First-principles data

EAM (force field) gives CuAl4 in R-3m a Hill shear modulus of 31.66 GPa, a Young's modulus E in the Hill approximation of 84.59 GPa, a C11 of 143.9 GPa, a C12 of 72.06 GPa, a C13 of 60.34 GPa and a C33 of 111.2 GPa. AM05 predicts that fcc molybdenum has a DOS near EF (about ±0.2 eV) of 1.237 states/eV per atom and a mean Fermi velocity ⟨vF⟩ of 5.636 10⁵ m/s. GFN1-xTB (tight binding) gives ordered MoS0.25Se1.75 in P3m1, No. 156 (-1% biaxial strain in the (0001) plane) (remark: doubtful: it relaxed to a cell whose proportions differ from the given one's by over 8%) a V/N of 19.6 A^3/atom. DFT-PBE gives MgCdZnS3 in P3m1 a bulk modulus K of 58 GPa. PET-OMat-S (machine-learned potential) gives HgMnSSe in R3m a V/N of 23.7 A^3/atom. DFT-PBEsol predicts that a sheet of MoS2 (molybdenum disulphide) (-1% biaxial strain in its plane) has an average nearest-neighbor distance of 2.392 Å, a vertical distance between the top and bottom atoms of 3.467 Å, a d_min(S–first shell) of 2.367 Å and a longest center-to-vertex distance in the S coordination polyhedron of 2.477 Å. DFT (LDA) gives CdGeNa2 in F-43m, No. 216 (on the lattice of Na2CdPb) a C44 of 5.26 GPa, a Poisson's ratio (Voigt–Reuss–Hill average) of 0.362, a polycrystalline longitudinal sound velocity of 2.555 km/s, a S-wave velocity of the polycrystalline material of 1.188 km/s and a Debye temperature from elastic constants of 140.4 K. rev-vdW-DF2 predicts that ReS2Te2W in P-6m2, No. 187 has a V/N of 21.3 A^3/atom. PBE+D3(BJ) predicts that MoSeTe in R3m, No. 160 (+2% biaxial strain in the (0001) plane) has a computed smallest valence-to-conduction band gap at the same k-point of 1.189 eV. BLYP gives AlAs6In5 in Cm, No. 8 a V/N of 30.5 A^3/atom. LDA+U gives ordered PbS0.5Se0.5 in P3m1, No. 156 (remark: doubtful) a V/N of 32.2 A^3/atom. DFT-PBEsol gives BrPbS2Sb in C2/m, No. 12 (remark: doubtful) an average high-frequency dielectric constant of 10.55 and a mean long-wavelength refractive index of 3.248. CHGNet 0.3.0+D3(BJ) (machine-learned potential) predicts that orthorhombic silicon diselenide (+1.5% biaxial strain in the (001) plane, other dimensions held) has a total energy per atom referenced to zero strain of 1.044 meV atom⁻¹ and a mean biaxial stress (tension positive) of 0.401 GPa. optB88-vdW predicts that PdSi2Ti in P2_1/m, No. 11 has a DOS near EF (about ±0.2 eV) of 0.357 states/eV per atom. DFT-PBE predicts that ordered Ge0.75Si0.25 in P-4m2, No. 115 has a bulk modulus K of 68 GPa. RPBE gives CoFeNi2 in Pmm2, No. 25 a V/N of 11.4 A^3/atom. DFT-PBEsol predicts that ordered Ge0.25Si0.75O2 in Immm, No. 71 (+2.25% biaxial strain in the (001) plane) has a unit-cell edge length a of 5.588 Å, a lattice parameter b of 6.130 Å, a lattice constant c of 6.004 Å, a D_calc of 4.601 g/cm^3, an average nearest-neighbor distance of 1.804 Å and a d_min(Si–first shell) of 1.790 Å. PET-OMat-S (machine-learned potential) predicts that AgCuNi4Sn2 in R-3m, No. 166 (-0.8% biaxial strain in the (0001) plane) has a total energy per atom referenced to zero strain of 1.527 meV atom⁻¹ and a mean biaxial stress (tension positive) of -2.197 GPa. DFT (LDA) predicts that copper cobaltite spinel has a maximum atom-resolved spin moment of 0.000 μ_B. DFT-PBE predicts that theta-TaN in P-6m2 (+3% biaxial strain in the (0001) plane, other dimensions held) has a lowest optical phonon frequency at Γ (imaginary shown as negative) of 463.6 1/cm. Measurements on ZrSiO4 (I41/amd) find a volume of 10.90 Å³/atom (diffraction). rigid-ion Morse (force field) predicts that ZrSiO4 (zirconium orthosilicate) in F-43m, No. 216 has a V/N of 24.4 A^3/atom. When WMoS2Se2 (alloy, P63/mmc) is measured, the optical gap is 1.74 eV (nanostructure, UV-Vis absorbance). rev-vdW-DF2 gives WMoS2Se2 in P3m1 (+1.2% biaxial strain in the (0001) plane) a computed band gap of 0.67 eV. DFT-PBE predicts that CuMn6Pt5 in Pmmm, No. 47 has a total magnetic moment per atom of 2.13 μB per atom. DFT-PBEsol predicts that ordered In0.5Al0.5P in P3m1, No. 156 (+2% biaxial strain in the (11-20) plane, other dimensions held) has an average nearest-neighbor distance of 2.444 Å, a d_min(Al–first shell) of 2.402 Å and a longest center-to-vertex distance in the Al coordination polyhedron of 2.460 Å.